DFT results

Crystal, Symmetry, System, Functional, Remark, Result, measured
hcp Ru, P63/mmc, -1.5% biaxial strain in the (10-10) plane, rSCAN, -, density of states within about 0.2 eV of the Fermi level 0.754 states/eV per atom; mean Fermi velocity 6.858 10⁵ m/s, -
AlNbO₄, I4̄m2, -, SevenNet-l3i5 (machine-learned potential), -, elastic constant C44 48.39 GPa; Poisson's ratio (Hill average) 0.348; longitudinal speed of sound in a polycrystal 7.606 km/s; transverse speed of sound in a polycrystal 3.673 km/s; elastic Debye temperature 538.2 K, -
ordered Sn₀.₂Si₀.₃Ge₀.₅, C2, -, DFT (PBEsol), without LO-TO splitting, highest zone-center phonon frequency 389 cm⁻¹, -
GeO₃Zn, R3m, -, rev-vdW-DF2, -, density of states within about 0.2 eV of the Fermi level 0.150 states/eV per atom, -
Co₆Ge₃HfSi₃, P6̄m2, uniaxially strained by -1.5% along [112̄0], DFT (PBEsol), -, volume 12 Å³ per atom, -
AlCo₂Fe, Fm3̄m, -, DFT (PBE), -, formation energy -0.4 eV per atom, "AlCo2Fe (alloy, Pm-3m): formation enthalpy -90 kJ/mol (298 K, high-temperature direct synthesis calorimetry)"
cubic TeZn, -, -, DFT (PBE), -, volume 30 Å³ per atom, volume 28.08 Å³/atom (diffraction)
In3GaN4, Cm, +1.2% biaxial strain in the (100) plane, GFN1-xTB (tight binding), -, volume 16 Å³ per atom, -